Bi3O4Br (space group P4/mmm) | r2SCAN meta-GGA | volume 18.2 Å³/atom; vs measured: Bi3O4Br (Pnna): volume = 19.23 Å³/atom (diffraction)
tetragonal SrBrI (space group P4/nmm) | r2SCAN meta-GGA | volume 35.1 Å³/atom